Al<sub>2</sub>GaO<sub>6</sub>Y (space group R3, #146) by SevenNet-l3i5 (machine-learned potential) => C<sub>44</sub> 72.62 GPa, Poisson's ratio ν<sub>H</sub> in the Hill approximation 0.300, longitudinal sound velocity v<sub>l</sub> (polycrystalline) 7.512 km/s, S-wave velocity of the polycrystalline material 4.016 km/s, Debye temperature from elastic wave velocities 612.2 K
HfSi<sub>4</sub>Ti<sub>3</sub> (space group P2<sub>1</sub>/m, #11), P21/m order with 40% unlike pairs by PET-MAD-S 1.6 (machine-learned potential) => ΔE<sub>f</sub> -0.8 eV atom⁻¹
Li2Sn (space group Fm-3m) by LAK => volume 25 Å3/atom
Zn2PBr, sheet, +1.5% uniaxial strain along a shortest lattice vector by revPBE+SOC (remark: doubtful) => E<sub>vac</sub> − E<sub>CBM</sub> 3.8 eV
cubic La<sub>2</sub>O<sub>3</sub> by PET-MAD-S 1.6 (machine-learned potential) => volume 18 Å3/atom; vs experiment: volume = 18.62 Å³/atom (diffraction)
AsP, sheet, +1.5% biaxial strain in its plane by PBEsol => IP 4.7 eV
w-BN (space group P6<sub>3</sub>mc, #186) by MS2 => ΔE<sub>f</sub> -1.3 eV atom⁻¹; vs experiment: formation enthalpy = -263.2 kJ/mol, or -1.364 eV/atom (powder, 298.15 K, fluorine bomb calorimetry)
GeNi<sub>4</sub>Si<sub>3</sub>Ti<sub>4</sub> (space group Pm, #6) by MACE-MPA-0 (machine-learned potential) (remark: without LO-TO splitting) => highest phonon wavenumber at q = 0 (without LO–TO splitting) 375 1/cm
Ge<sub>2</sub>MoSi<sub>2</sub>V (space group F222, #22) by PBE => density of states within about 0.2 eV of the Fermi energy 0.582 states/eV per atom
Nb<sub>3</sub>W (space group R-3m, #166) by PET-OMAD-S (machine-learned potential) => ΔE<sub>f</sub> 0.0 eV atom⁻¹
AgO (space group P4<sub>2</sub>/mmc, #131) by PBE => lowest Γ-point phonon frequency excluding acoustic modes (imaginary reported as negative) 116.2 1/cm
Nb2W2S7Se (space group P3m1), -3% uniaxial strain along [1-100] by PBE+D3(BJ) => lattice parameter along the a axis 3.171 angstrom, lattice constant c 24.26 angstrom, ρ<sub>calc</sub> 6.606 g/cm³, ⟨d<sub>NN</sub>⟩ 2.423 angstrom, minimum distance from Se to its nearest neighbors 2.556 angstrom, longest Se bond length in the first coordination shell 2.575 angstrom
AlN<sub>6</sub>Sc<sub>5</sub> (space group R3, #146), on the lattice of Ga5AlN6 by r2SCAN => ⟨d<sub>NN</sub>⟩ 1.894 angstrom, mean bond length between the Sc site and its 4 nearest neighbours 1.991 angstrom
Co<sub>3</sub>Ge<sub>2</sub>PtSi<sub>2</sub> (space group Pm, #6), +2% uniaxial strain along [001], other dimensions held by r2SCAN => ⟨d<sub>NN</sub>⟩ 2.335 angstrom, minimum distance from Co to its nearest neighbors 2.249 angstrom, longest Co bond length in the first coordination shell 2.987 angstrom
FeH<sub>2</sub>InO<sub>4</sub> (space group Pm, #6) by LDA (remark: doubtful) => hole effective mass (harmonic mean over directions) 3.258 m_0
SnZrS4, sheet by PBEsol => hole effective mass (harmonic mean over directions) 0.445 m_0
Cd<sub>3</sub>Se<sub>2</sub>Te (space group P3m1, #156) by r2SCAN (remark: without LO-TO splitting) => highest phonon wavenumber at q = 0 (without LO–TO splitting) 189 1/cm
GeSi<sub>2</sub>Sn (space group P-4m2, #115), +1% biaxial strain in the (110) plane, other dimensions held by r2SCAN => lowest Γ-point phonon frequency excluding acoustic modes (imaginary reported as negative) 86.43 1/cm
BaK<sub>2</sub>MgO<sub>8</sub>P<sub>2</sub> (space group P-3m1, #164), -1.5% biaxial strain in the (0001) plane by PET-OMat-S+D3(BJ) (machine-learned potential) => volume 13 Å3/atom
Ge3SiO8 (space group Cmmm), +1% biaxial strain in the (001) plane by rigid-ion Morse (force field) => volume 9 Å3/atom
AsNb<sub>3</sub>P<sub>5</sub>Ta<sub>3</sub> (space group Cm, #8) by PBEsol => lattice parameter along the a axis 11.82 angstrom, cell parameter along the b axis 3.336 angstrom, lattice constant c 10.00 angstrom, ρ<sub>calc</sub> 9.229 g/cm³, ⟨d<sub>NN</sub>⟩ 2.517 angstrom, conventional-cell β 106.3 °
Au2ZnGeS4 (space group I-42m) by PBEsol => volume 21 Å3/atom
Cu<sub>3</sub>Rh (space group R-3m, #166) by PET-OMat-S (machine-learned potential) (remark: without LO-TO splitting) => highest phonon wavenumber at q = 0 (without LO–TO splitting) 251 1/cm
CuCrO4, sheet by RPBE (remark: doubtful: it includes the strain energy of another functional's geometry) => ΔE<sub>f</sub> -0.9 eV atom⁻¹